Compound, Space group, System, Method, Result, measured
Gd4MgMnCr2O12, P-1, -, PBEsol, mean atomic volume 10.9 Å³/atom, -
Ag5Ge, "P4/mmm, #123", no spin, r2SCAN, mean atomic volume 17.5 Å³/atom, -
Fe2Cu20O13, "C2, #5", -, r2SCAN+U, calculated direct band gap 0.87 eV, -
NiLi2Si2, "P-3m1, #164", -, r2SCAN, magnetic moment 0.00 μ_B/atom, -
TaCeC2, "R-3m, #166", -, r2SCAN, mean atomic volume 13.6 Å³/atom, -
AlSn2Bi, Pmm2, -, r2SCAN+rVV10, formation energy 0.07 eV per atom, -
VHfF6(100) surface, "Fm-3m, #225", -, r2SCAN, surface energy per unit area 0.47 J m-2, -
BiAg2GeO5, "P-1, #2", -, r2SCAN+rVV10, formation energy -1.02 eV per atom, -
Ge3Sb4, P2/m, no spin, r2SCAN+rVV10, mean atomic volume 28.6 Å³/atom, -
Fe2CoCaBa2F14, "C2/c, #15", -, r2SCAN+U, rigidity modulus 30 GPa; modulus of elasticity 79 GPa, -
ZrNi2O5, "Pbam, #55", -, r2SCAN+U, magnetic moment 0.00 μ_B/atom, -
AuPd2Mn5, "P4/mmm, #123", -, r2SCAN, bulk elastic modulus 118 GPa, -
zincblende MgS, -, -, r2SCAN, calculated direct band gap 4.14 eV, -
PbTlNi3S2, "R-3m, #166", -, r2SCAN, formation energy -0.36 eV per atom, -
Sn4Mn7Ti5(110) surface, "P-43m, #215", -, r2SCAN, surface energy per unit area 1.39 J m-2, -
NbTi2NiN5, "Cm, #8", -, r2SCAN, calculated direct band gap 0.94 eV, -
Sr2TeO5, C2/m, no spin, r2SCAN, calculated density 5.78 g/cm^3; cohesive energy 4.83 eV per atom, -
Na3Li2Fe3Zr2Ti2O15, P321, -, r2SCAN, largest site-resolved magnetic moment 3.59 μB; saturation magnetisation μ_0M_s 0.00 T; energy gain of the FM state over the most stable alternative spin configuration -348 meV per magnetic atom, -
Ca2MgP2, Cmc21, -, HSE06, calculated Eg 2.13 eV, -
Co2Fe2B, "P4/nmm, #129", -, r2SCAN, calculated density 8.06 g/cm^3; formation energy ΔEcp relative to the most competing phases 229 meV/atom; cohesive energy 5.01 eV per atom; density of states at the Fermi energy 0.44 per eV per atom, -
Ni2CoZrP, "Pmmn, #59", -, r2SCAN+rVV10, formation energy ΔEcp relative to the most competing phases 37 meV/atom; cohesive energy 5.61 eV per atom; density of states at the Fermi energy 0.68 per eV per atom, -
NbO(PO4), Cc, -, r2SCAN, rigidity modulus 47 GPa; modulus of elasticity 113 GPa, -
Al2MgSiC3, "Pnma, #62", -, diffusion Monte Carlo on cohesion (with LDA's fixed nodes), atomisation energy per atom calculated with diffusion QMC 5.31 eV per atom, -
GaSi2Sb, P-421m, -, r2SCAN+rVV10, formation energy -0.03 eV per atom, -
Mn4CN, P4122, -, r2SCAN+rVV10, formation energy -0.22 eV per atom, -
InNb3O6, Pnma, -, r2SCAN, magnetic moment 0.00 μ_B/atom, -
TiGa2O4Se, "Pba2, #32", -, r2SCAN+U+rVV10, formation energy -2.15 eV per atom, -
Bi2CdSe4, R-3m, -, r2SCAN+rVV10, bulk elastic modulus 38 GPa, -
PdMn3F8, "R-3, #148", -, r2SCAN+U, largest site-resolved magnetic moment 4.26 μB; saturation magnetisation μ_0M_s 1.04 T; energy gain of the FM state over the most stable alternative spin configuration -44 meV per magnetic atom, -
scheelite VDyO4, -, -, r2SCAN, mean atomic volume 11.8 Å³/atom, VDyO4 (I41/amd): volume = 13.34 Å³/atom (diffraction)
AgInO5As, "P-1, #2", -, r2SCAN, magnetic moment 0.00 μ_B/atom, -
TcOsMnLiO6, "C2, #5", -, r2SCAN+U, formation energy -1.70 eV per atom, -